1. Cl6 Co1 Ir1, ultrathin sheet, +0.75% biaxial strain in its plane: TPSS conduction band minimum below the vacuum level 5.37 eV
2. Pd5CoSi2Ge [Amm2], -1% uniaxial strain along [100]: PBEsol D(E) averaged from about 0.2 eV below to about 0.2 eV above EF 0.453 states/eV per atom, E_strained − E_unstrained 0.320 meV atom⁻¹, σ_uniaxial (tensile > 0) -0.626 GPa
3. lanthanum lutetium oxide [C2/m, monoclinic], +1.5% uniaxial strain along [010]: PBE volume 14.9 A^3/atom
4. Mn1 P1 Te3 [C2/m, monoclinic]: HSEsol calculated VBM–CBM gap 0.00 eV
5. Hg1 S2 Zn1 [P3m1, trigonal], -1% biaxial strain in the (10-10) plane: PBE+D3(BJ) calculated direct gap Eg,dir 0.607 eV
6. Al1 Cr1 Fe1 Zn1 [P4mm, tetragonal]: SevenNet-0 (machine-learned potential) C44 60.38 GPa, Poisson's ratio (Voigt–Reuss–Hill average) 0.354, polycrystalline P-wave velocity 5.010 km s⁻¹, transverse sound velocity vt of the polycrystalline aggregate 2.380 km s⁻¹, θD from the mean sound velocity 340.8 K
7. Ag1 Mo4 [Fmmm, orthorhombic]: PBE volume 16.2 A^3/atom
8. Pb1 Pd2 Y2 [P4/mbm, tetragonal], +0.5% uniaxial strain along [001]: PBEsol σ_uniaxial (tensile > 0) 0.385 GPa
9. H4 Na2 Pt1 [I4/mmm, tetragonal]: PBEsol (remark: doubtful) harmonic mean of the directional hole effective masses 2.007 mₑ
10. PdNiGeSi [Pmn21]: PBEsol theoretical density 7.942 g/cm3, average nearest-neighbor distance ⟨dNN⟩ 2.363 Å, a 3.408 Å, b-axis lattice constant 5.503 Å, unit-cell parameter c 5.928 Å, avg. NN distance at the Pd site (10 neighbors) 2.615 Å
11. Al3 In1 O6 [R3, rhombohedral], on the lattice of Al3GaO6: PBEsol average nearest-neighbor distance ⟨dNN⟩ 1.855 Å, avg. NN distance at the In site (6 neighbors) 2.136 Å
12. perovskite potassium nickel trifluoride [Pm-3m, cubic]: PBE maximum spin magnetic moment on a single atom 1.562 μB; vs measured: ordered moment 2.2 μB (cubic, for Ni, 4.2 K)
13. titania [P3_221, trigonal]: MACE-MPA-0 (machine-learned potential) volume 19.7 A^3/atom; vs measured: TiO2 (P42/mnm): volume 10.41 Å³/atom (diffraction)
14. Ca2RuO4 [Cmce], -1.5% uniaxial strain along [010]: PBEsol D(E) averaged from about 0.4 eV below to about 0.4 eV above EF 0.413 states/eV per atom, electron spin polarization in an energy window around EF -6.72 %, maximum spin magnetic moment on a single atom 0.793 μB, E_strained − E_unstrained 1.062 meV atom⁻¹, σ_uniaxial (tensile > 0) -1.750 GPa; vs measured: unstrained Ca2RuO4 (S-Pbca (insulating)): ordered moment 1.3 μB (for Ru, neutron powder diffraction)
15. Ti3CoSi4 [Pm]: PBE (remark: doubtful: it includes the strain energy of another functional's geometry) formation energy from the elements -0.55 eV/atom
16. N2 Ti1 Zr1 [R-3m, rhombohedral]: WC D(E) averaged from about 0.2 eV below to about 0.2 eV above EF 0.388 states/eV per atom, Fermi velocity averaged over the Fermi surface 6.859 10⁵ m/s
17. Hf1 Se8 Ta1 Zr2 [R3m, rhombohedral], at 4 GPa: r²SCAN+rVV10 D(E) averaged from about 0.4 eV below to about 0.4 eV above EF 0.363 states/eV per atom
18. Al2 B1 In3 N6 [Cm, monoclinic]: PBEsol conduction-band effective mass 0.17 mₑ
19. S1 Se2 Sn1 Te1 Ti1, ultrathin sheet, +2% biaxial strain in its plane: PBEsol ionization potential (IP) 5.64 eV
20. Hf1 Pt1 Se6 V1 [P3m1, trigonal], -1% biaxial strain in the (11-20) plane: PBE+D3(BJ) out-of-plane strain normal to (11-20) 0.616 %
21. C2 Si1 Ti1 [P3m1, trigonal], -1% uniaxial strain along [0001]: PET-MAD-S 1.6 (machine-learned potential) frequency of the lowest Γ-point optical mode (negative values denote imaginary frequencies) 240.9 cm^-1
22. O6 Pb1 Sr1 Zr2 [P4/mmm, tetragonal], at 12 GPa: PET-OMat-S (machine-learned potential) volume 13.7 A^3/atom
23. CdSnAl4O8 [C2/m]: PBEsol calculated VBM–CBM gap 0.55 eV
24. Mo2 S1 Se3, ultrathin sheet: PBE (remark: doubtful) ionization potential (IP) 5.30 eV
25. Al2AsSb [R3m], +2.4% biaxial strain in the (10-10) plane, other dimensions held: PBEsol E_strained − E_unstrained 12.92 meV atom⁻¹, average in-plane normal stress (+ tensile, − compressive) 3.192 GPa
26. Co1 Mn1 [Pm-3m, cubic]: r2SCAN incompressibility 202 GPa
27. 4H-silicon carbide [P6_3mc, hexagonal], at 12 GPa: PBE0@PBE calculated direct gap Eg,dir 5.089 eV; vs measured: SiC (3C, F-43m) at ambient pressure: smallest direct gap 6.0 eV (298 K)
28. chalcopyrite copper aluminum sulfide, +1% uniaxial strain along [001]: PET-OMat-S+D3(BJ) (machine-learned potential) volume 18.1 A^3/atom; vs measured: unstrained CuAlS2 (I-42d): volume 18.38 Å³/atom (diffraction)
29. Co1 Ni3 Si8 [Pmmm, orthorhombic], +3.6% uniaxial strain along [001]: PBEsol a 3.787 Å, b-axis lattice constant 5.242 Å, unit-cell parameter c 7.857 Å, theoretical density 4.895 g/cm3, average nearest-neighbor distance ⟨dNN⟩ 2.315 Å, minimum first-shell distance around Ni 2.312 Å
30. Ag2CoSiO4 [Pc]: PBE+U volume 13.5 A^3/atom
31. Y2PTe2S [P-3m1], at 2 GPa: r2SCAN change in cell volume -2.884 %
32. Ge1 Sb2 Se4 [I-4m2, tetragonal]: PBE volume 26.6 A^3/atom